## rhombohedral scandium iron oxide ScFeO3 (space group R-3c)
SOGGA results
density of states within about 0.2 eV of the Fermi level: 0.528 states/eV per atom
spin polarisation near the Fermi level: -98.11 %
largest spin moment on one atom: 0.875 μB
expt.: ScFeO3 (R3c): ordered moment = 3.71 μB (for Fe, 5 K, neutron powder diffraction)

## Ga2AlP3 (space group Cm)
WC results
remark: doubtful
electron effective mass: 0.27 m_e

## monoclinic CH6N4O4 (space group P21/c), pressure: 4 GPa
r2SCAN+D3(BJ) results
remark: doubtful
hole mass (harmonic mean over directions): 2.030 m_e

## rhombohedral Ni-Cu-Al compound Ni2Cu4Al (space group R3m)
LDA results
remark: doubtful
spin polarisation near the Fermi level: -18.47 %